DFT results

compound; space group; case; functional; remark; result; expt.
MgSiTe₃; No. 160; substitutional germanium impurity at the silicon site, 1/7 substitution; LDA; doubtful: it includes the strain energy of another functional's geometry; substitutional energy -0.12 eV; -
Ge₂Bi₂Te₅; No. 8; -; GGA-PBE; doubtful: it includes the strain energy of another functional's geometry; heat of formation -0.10 eV per atom; Ge2Bi2Te5 (P-3m1): formation enthalpy = -210 kJ/mol, or -0.2418 eV/atom (powder, 298 K, EMF of concentration cells)